Simulation summary

spinel ZnGa2O4 (Fd-3m) by PBEsol => calculated largest gap near E$_F$ 2.503 eV, calculated gap between the highest occupied and lowest unoccupied levels 2.503 eV
Ba5Ta4O15 (P-3m1), As substituting for O (site 3 of 3), 1 in 15 by LAK => calculated largest gap near E$_F$ 0.611 eV, calculated gap between the highest occupied and lowest unoccupied levels 0.000 eV [experiment: undoped Ba5Ta4O15 (P-3m1): band gap 4.5 eV (powder, diffuse reflectance)]
stannite Cu2HgGeS4 (I-42m), Ta substituting for Ge, 1 in 4 by HSE06 (remark: doubtful: the moment doesn't fit the electron count, so bands are partly filled on this k-mesh) => calculated largest gap near E$_F$ 0.723 eV, calculated gap between the highest occupied and lowest unoccupied levels 0.000 eV, total magnetization of the cell 0.500 μ_B, largest local magnetic moment (spin contribution) 0.310 μ_B [experiment: undoped Cu2HgGeS4 (high-temperature orthorhombic, Pmn21): band gap 1.6 eV]
tetragonal MgZnS$_2$ (P-4m2), Sb$_{\mathrm{S}}$, 1 in 16 by r2SCANh (remark: doubtful) => calculated largest gap near E$_F$ 1.350 eV